cubic Th2C [Fd-3m, #227], (100) surface plane
functional: DFT-r2SCAN
E_vac − E_F: 2.93 eV

triclinic TiGe4O10 [P-1, #2]
functional: DFT-HSE06
heat of formation: -1.97 eV atom⁻¹

hexagonal ScNi3Ga2 [P63/mmc, #194], (10-14) surface plane
functional: DFT-r2SCAN
remark: on (10−14), with the saddle 0.36 eV below the gas
kinetic barrier to dissociative adsorption of NH3 gas with the r2SCAN meta-GGA: 0.00 eV

triclinic Ca8Nb7SbO24(O2)4 [P1, #1]
functional: G0W0 with spin-orbit coupling
calculated VBM–CBM gap: 5.36 eV

TbPd5Sn [P4/mmm]
functional: DFT-r2SCAN
minimum swap energy ΔE_swap over pairs of unlike atoms: 2.11 eV

orthorhombic Lu2Ir5B4 [Fmmm, #69], (010) surface plane
functional: DFT-r2SCAN
E_vac − E_F: 3.80 eV

orthorhombic PbGa2O5 [Cmcm, #63]
functional: DFT-r2SCAN
CBM effective mass: 0.24 m₀

hexagonal AcAu4Zn6 [P-6m2, #187], (11-20) surface plane
functional: DFT-r2SCAN
E_surf: 1.01 J m⁻²

monoclinic Zn12HfTi23O60 [Cm, #8]
functional: DFT-r2SCAN
density ρ: 3.93 g cm⁻³
decomposition energy (negative if stable): 126 meV per atom
atomization energy per atom: 5.95 eV atom⁻¹

Fe6SnGe [P4/mmm]
functional: DFT-r2SCAN
magnetic moment per atom: 1.95 μB/atom

rhombohedral GaAl7O12 [R-3, #148], copper replacing gallium (Cu_Ga)
functional: r2SCAN, against HSE06's band edges
E_C − E_D: 6.38 eV
defect acceptor level above the valence band edge: 3.15 eV
deepest defect level measured from the nearest band edge: 3.15 eV

orthorhombic Ba5In4Te4S7 [Imm2, #44]
functional: r2SCAN+rVV10
average volume per atom: 31.6 Å^3/atom
lab value: volume = 31.43 Å³/atom (293 K, diffraction)

orthorhombic SrBiVO5 [Pbca, #61]
functional: r2SCAN+U
bulk modulus B: 69 GPa

cubic TbAg4Cd [F-43m, #216], (110) surface plane
functional: DFT-r2SCAN
E_surf: 1.07 J m⁻²

orthorhombic CaMgAu [Pnma, #62]
functional: DFT-r2SCAN
average volume per atom: 23.5 Å^3/atom

α-Cs2MoO4 [Pnma], (001) surface
functional: DFT-r2SCAN
E_surf: 0.20 J m⁻²